Computed values

Ga3As2Sb (P63mc) was studied in PBEsol, where its volume per atom equals 24.6 Å³/atom. La2Ni2GeSi (P-6m2) was studied in PBEsol, where its intrinsic resistivity at 300 K equals 56.2 μΩ·cm. Within LDA, Ti4CN2O (P2/m) is found to have an electronic DOS in a window of about ±0.2 eV centered on the Fermi energy of 0.360 states/eV per atom. CuAu-ordered copper indium sulfide (P-4m2) (-1% biaxial strain in the (001) plane) was studied in HSE06 (remark: without LO-TO splitting), where its highest phonon wavenumber at q = 0 (without LO–TO splitting) equals 312 cm⁻¹. As measured, unstrained CuInS2 (I-42d) has a highest zone-centre phonon of 328 cm⁻¹ (infrared spectroscopy). WVIr2 intermetallic (P4/mmm) was studied in optB86b-vdW, where its electronic DOS in a window of about ±0.2 eV centered on the Fermi energy equals 0.844 states/eV per atom and its average Fermi velocity equals 4.596 10⁵ m/s. Within PET-OMAD-S (machine-learned potential), chalcopyrite magnesium germanium phosphide (remark: without LO-TO splitting) is found to have a highest phonon wavenumber at q = 0 (without LO–TO splitting) of 374 cm⁻¹. Ba5SSe4 (Immm) was studied in r2SCAN+D3(BJ)+SOC, where its direction-averaged hole mass mh (harmonic mean) equals 0.531 m0. the lithium silver lanthanum oxide LiAg2La3O6 (C2/m) was studied in r2SCAN (remark: doubtful), where its direction-averaged hole mass mh (harmonic mean) equals 2.166 m0. the strontium calcium bismuth oxide SrCaBi2O6 (R3) (-0.75% biaxial strain in the (10-10) plane) was studied in HLE16, where its direction-averaged optical dielectric constant equals 4.243 and its static refractive index n(0) averaged over directions equals 2.060. Within r2SCAN, CaLa2PtAl3Ge2 (Amm2) is found to have a volume per atom of 22.0 Å³/atom. Within rVV10, ZrSnS2Te2 (P3m1) (+1.5% uniaxial strain along [11-20]) is found to have a lowest zone-centre optic mode frequency (negative when imaginary) of 21.13 cm⁻¹. ZrSnPtTe6 (Cm) was studied in HSE06+D3(BJ), where its ΔEf equals -0.52 eV/atom. Within PBEsol, Pt2CuZn (Pmmm) is found to have a ΔEf of -0.36 eV/atom. Within r2SCAN, chalcopyrite silver aluminum telluride (-0.8% uniaxial strain along [110]) is found to have a computed lowest direct bandgap of 1.703 eV. Experimentally, unstrained AgAlTe2 (chalcopyrite, I-42d) has a band gap of 2.27 eV (300 K). Y2CuAl3 intermetallic (P3m1) was studied in r2SCAN, where its electronic DOS in a window of about ±0.2 eV centered on the Fermi energy equals 0.377 states/eV per atom, its orientationally averaged unscreened plasma frequency equals 2.914 eV, its basal-plane Drude plasma energy ħω_p equals 3.402 eV, its direction-averaged ρλ equals 27.42 10⁻¹⁶ Ω m², its in-plane ρλ product equals 21.00 10⁻¹⁶ Ω m² and its bulk resistivity × MFP, c direction equals 70.60 10⁻¹⁶ Ω m². Within r2SCAN, WMoRuNi intermetallic (Pmm2) is found to have an electronic DOS in a window of about ±0.2 eV centered on the Fermi energy of 0.916 states/eV per atom, an average Fermi velocity of 3.540 10⁵ m/s, an orientationally averaged unscreened plasma frequency of 5.377 eV and a direction-averaged ρλ of 7.588 10⁻¹⁶ Ω m². the molybdenum tungsten oxide MoW3O6 (R3) was studied in r2SCAN, where its density ρ equals 11.71 g/cm^3, its mean NN distance equals 2.061 Å, its a-axis lattice constant equals 4.615 Å, its unit-cell parameter c equals 17.15 Å, its mean nearest-neighbour (NN) distance of molybdenum for a coordination number of 6 equals 2.111 Å and its mean nearest-neighbour (NN) distance of tungsten for a coordination number of 6 equals 2.094 Å. Hf2Pt2TlSb (I-42d) was studied in PBEsol, where its elastic stiffness coefficient c13 equals 114.2 GPa, its elastic stiffness coefficient c33 equals 217.3 GPa, its elastic stiffness coefficient c44 equals 70.07 GPa, its Voigt-Reuss-Hill Poisson ratio ν_VRH equals 0.317, its longitudinal sound velocity vl (polycrystalline) equals 4.056 km/s and its transverse sound velocity vt of the polycrystalline aggregate equals 2.100 km/s. Within r2SCAN, the strontium iron cobalt silicide SrFeCoSi2 (I-4m2) (+2.25% biaxial strain in the (001) plane, other dimensions held) is found to have a computed Eg of 0.00 eV. In5AsSb4 (Cm) was studied in SOGGA, where its ΔEf equals -0.04 eV/atom. Pd3Au intermetallic (I4/mmm) (-0.75% biaxial strain in the (100) plane) was studied in EAM (force field), where its strain energy per atom equals 0.673 meV atom⁻¹ and its direction-averaged in-plane stress σip (positive for tension) equals -0.969 GPa. Within MACE-MPA-0 (machine-learned potential), BaSrAsI (R3m) is found to have a volume per atom of 39.5 Å³/atom. Within HSE06, ZrNbAl4 intermetallic (F-43m) (+0.5% biaxial strain in the (001) plane) is found to have an electronic DOS in a window of about ±0.2 eV centered on the Fermi energy of 0.351 states/eV per atom, a strain energy per atom of 0.778 meV atom⁻¹ and a direction-averaged in-plane stress σip (positive for tension) of 1.511 GPa. Within PET-OMat-S (machine-learned potential), the tantalum nickel germanide TaNiGe (P-62m) (remark: without LO-TO splitting) is found to have a highest phonon wavenumber at q = 0 (without LO–TO splitting) of 266 cm⁻¹. Within HISS, the manganese hafnium fluoride MnHfF6 (R-3) is found to have a highest spin magnetic moment among all atomic sites of 4.504 μ_B. iron(III) tantalate (I-4m2) was studied in PBEsol+U, where its highest spin magnetic moment among all atomic sites equals 4.195 μ_B. Experimentally, FeTaO4 (P42/mnm) has an ordered moment of 2.96 μB (for Fe, 77 K). Within LDA, gallium tantalate (Cmmm) is found to have a transverse sound velocity vt of the polycrystalline aggregate of 3.512 km/s and a Debye temperature ΘD from the average sound velocity of 530.9 K. Within PET-MAD-S 1.6 (machine-learned potential), NiAs-type aluminum arsenide (P63/mmc) (+2.4% biaxial strain in the (0001) plane, other dimensions held) (remark: without LO-TO splitting) is found to have a highest phonon wavenumber at q = 0 (without LO–TO splitting) of 376 cm⁻¹. When unstrained AlAs (zinc blende, F-43m) is measured, the highest zone-centre phonon is 363 cm⁻¹ (Raman). KNaLi2S2 (P4mm) was studied in PET-MAD-S 1.6 (machine-learned potential), where its volume per atom equals 20.0 Å³/atom. the calcium tin sulfide Ca2SnS3 (P-3m1) was studied in MS1, where its ΔEf equals -1.61 eV/atom. Within MEAM (force field), L12 TiCo3 (+1.5% biaxial strain in the (001) plane) (remark: without LO-TO splitting) is found to have a highest phonon wavenumber at q = 0 (without LO–TO splitting) of 274 cm⁻¹. PdTeO3 (P21/m) (+1% biaxial strain in the (001) plane) was studied in mBJ, where its computed Eg equals 1.19 eV.